Computed values

[r2SCAN meta-GGA] Pd2CuSn (Fm-3m), on the lattice of Ni2CuSn: lowest zone-center optical phonon frequency (negative if imaginary) = 198.6 cm⁻¹
[HSEsol] Sc2O3 (R-3): theoretical Eg (direct) = 5.917 eV; vs measured: Sc2O3 (Ia-3): band gap 6.3 eV
[HSE06+D3] C4OS5 (Pc): theoretical Eg (direct) = 2.500 eV, directionally averaged hole effective mass (harmonic mean) = 2.011 mₑ
[HSE06+D3(BJ)] C2H7N3Se2 (P-1): effective mass of electrons = 1.53 mₑ
[SevenNet-l3i5 (machine-learned potential)] Mg3Zn4Te7 (Cm) (remark: without LO-TO splitting): maximum zone-center phonon frequency (no LO-TO splitting) = 248 cm⁻¹
[r2SCAN meta-GGA] TaMnRhPt (Pmmm), spins up-up-down: maximum local spin moment = 3.450 μ_B
[DFT (PBEsol)] PbCa3O4 (Pm-3m) (remark: doubtful): average ε∞ = 8.129, n_avg (long-wavelength limit, mean over directions) = 2.851
[revTPSS] ScAs (P63/mmc), on the lattice of ScSb: average DOS within approximately ±0.2 eV of the Fermi level = 0.167 states/eV per atom, ⟨vF⟩ = 3.953 10⁵ m/s
[PET-OMat-S (machine-learned potential)] BaAuZn2Ga (I4mm): lowest zone-center optical phonon frequency (negative if imaginary) = 58.47 cm⁻¹
[HSE06 hybrid DFT] NaLiSn2Cl6 (R3): theoretical bandgap energy = 4.02 eV
[PET-OMat-S (machine-learned potential)] Sn2PbBi2 (I4/mmm): cell volume per atom = 32.6 Å^3/atom
[SevenNet-0 (machine-learned potential)] CuGeF6 (P3): bulk modulus K = 28 GPa
[DFT (PBEsol)] NdCuSn3 (I4mm) (remark: not the ground state): cell volume per atom = 24.1 Å^3/atom
[DFT (PBEsol)] CaSc2O4 (Pnma), +3% uniaxial strain along [010]: directionally averaged hole effective mass (harmonic mean) = 1.765 mₑ, strain energy per atom = 9.036 meV/atom, uniaxial tensile stress (negative in compression) = 8.340 GPa
[LDA (VWN)] Sc5IrIn4 (P4/mmm), +1% biaxial strain in the (001) plane, other dimensions held: average DOS within approximately ±0.2 eV of the Fermi level = 0.842 states/eV per atom
[r2SCAN+D3(BJ)] C26H8F4N4S2 (P21/c), at 0.5 GPa (remark: doubtful): effective mass of electrons = 1.70 mₑ
[MACE-MPA-0 (machine-learned potential)] Hf4NbN4 (I4/m): cell volume per atom = 12.7 Å^3/atom
[rev-vdW-DF2] ZnGeO3 (P21/m) (remark: doubtful): directionally averaged hole effective mass (harmonic mean) = 2.138 mₑ
[DFT (PBEsol)] Sc2FeCo3 (R-3m) (remark: doubtful: two programs disagree under PBEsol): magnetization M = 0.60 μ_B/atom
[GLLB-SC] Rb2GeClBr5 (I4mm), +1.6% biaxial strain in the (001) plane: theoretical Eg (direct) = 2.481 eV
[SOGGA11] Ca5Bi2O2 (P4/mmm), +1.2% biaxial strain in the (001) plane: theoretical Eg (direct) = 1.225 eV
[OFR2] Hf2Ni2Au (P4/mbm): average DOS within approximately ±0.2 eV of the Fermi level = 0.541 states/eV per atom
[DFT (PBEsol)] Ru4Ag2CuNi5 (Cm), Cm order with 44% unlike pairs: formation energy from the elements = 0.40 eV atom⁻¹
[DFT (PBEsol)] cubic antiperovskite Ca3SnO, -1.5% biaxial strain in the (110) plane: cell volume per atom = 21.3 Å^3/atom; vs measured: unstrained Ca3SnO (Pm-3m): volume 22.59 Å³/atom (diffraction)